DFT results

orthorhombic Ag2SO4 (Fddd, no. 70) / rVV10 / a: 5.592 Å / lattice parameter b: 11.142 Å / lattice constant c: 12.643 Å [experimental value: a = 5.796, b = 10.224, c = 12.667 Å (diffraction, on the paper's own axes)]
rutile SnO2 / DFT-PBE / high-frequency dielectric constant ε_∞: 4.85 [experimental value: electronic permittivity = 4 (rutile)]